DFT results

Crystal & Symmetry & System & Method & Remark & Highest phonon wavenumber at q = 0 (without LO–TO splitting) [cm^-1] & lab value \\
\hline
MgAl$_2$O$_4$ spinel & Fd-3m, no. 227 & (001) plane strained biaxially by -3% & PBEsol & without LO-TO splitting & 768 & unstrained MgAl2O4 (cubic spinel, Fd-3m): highest zone-centre phonon = 782 cm⁻¹ (single crystal, Raman spectroscopy) \\
AgCuAl$_2$ & P3m1, no. 156 & - & SevenNet-0 (machine-learned potential) & without LO-TO splitting & 387 & - \\
RuIrAgCu & P3m1, no. 156 & - & PET-MAD-S 1.6 (machine-learned potential) & without LO-TO splitting & 255 & - \\
InAl2PAs2 & P3m1 & -0.75% uniaxial strain along [1-100] & PBEsol & without LO-TO splitting & 414 & - \\
HfPtSi & F-43m & - & PBEsol & without LO-TO splitting & 262 & - \\
B$_2$NP & P3m1, no. 156 & - & PBEsol & without LO-TO splitting & 960 & - \\
hcp Mg & - & - & PW91 & without LO-TO splitting & 277 & highest zone-centre phonon = 7.23 THz (hcp, 290 K, Γ3+ mode, from force-constant fit to measured phonon data) \\
B2 TiRu & Pm-3m & +1% biaxial strain in the (001) plane & MACE-MPA-0 (machine-learned potential) & without LO-TO splitting & 202 & - \\
RhCuAl$_2$ & P4/mmm, no. 123 & - & PBEsol & without LO-TO splitting & 372 & - \\
Bi$_2$O$_2$S & P-3m1, no. 164 & - & PET-OMAD-S (machine-learned potential) & without LO-TO splitting & 382 & - \\
Li$_8$PbO$_6$ & R-3, no. 148 & - & PBEsol & without LO-TO splitting & 610 & - \\
hcp Y & P63/mmc & at 2 GPa & PET-OMAD-S (machine-learned potential) & without LO-TO splitting & 131 & - \\
NbFeSb & F-43m & - & PBEsol & without LO-TO splitting & 271 & - \\
3R-CuAlO$_2$ & - & - & PBEsol & without LO-TO splitting & 757 & highest zone-centre phonon = 767 cm⁻¹ (delafossite, powder, Raman spectroscopy) \\
rutile-type SiO$_2$ & - & - & PET-OMAD-S (machine-learned potential) & without LO-TO splitting & 911 & highest zone-centre phonon = 966.2 cm⁻¹ (Raman) \\
PbTiO3 & P4mm & - & PBEsol & without LO-TO splitting & 649 & highest zone-centre phonon = 794 cm⁻¹ (tetragonal, single crystal, A1(LO3) mode, Raman) \\
Rb2PdC2 & P-3m1 & - & PBEsol & without LO-TO splitting & 1823 & highest zone-centre phonon = 1842 cm⁻¹ (powder, Raman) \\
rock-salt BaO & Fm-3m, no. 225 & P = 1.5 GPa & LDA & without LO-TO splitting & 116 & BaO (Fm-3m) at ambient pressure: highest zone-centre phonon = 146 cm⁻¹ (infrared TO mode) \\
NaCl-type CaSe & - & P = 2 GPa & PBEsol & without LO-TO splitting & 196 & CaSe (Fm-3m) at ambient pressure: highest zone-centre phonon = 168 cm⁻¹ (single crystal, infrared reflection) \\
delafossite LaCuO2 & R-3m & at 4 GPa & PBEsol & without LO-TO splitting & 673 & LaCuO2 (3-layer polytype, R-3m) at ambient pressure: highest zone-centre phonon = 652 cm⁻¹ (powder, Raman) \\
hexagonal Na$_3$P & - & ε$_{biax}$ = +2% in the (0001) plane, all other strains zero & PET-MAD-S 1.6 (machine-learned potential) & without LO-TO splitting & 230 & - \\
WTiC & Cmmm, no. 65 & - & PBEsol & without LO-TO splitting & 816 & - \\
ZnSe & - & P = 1 GPa & PBEsol & without LO-TO splitting & 215 & ZnSe (zinc blende, F-43m) at ambient pressure: highest zone-centre phonon = 205 cm⁻¹ (powder, 300 K, Raman scattering) \\
Al$_2$PSb & P3m1, no. 156 & P = 0.5 GPa & PBEsol & without LO-TO splitting & 415 & - \\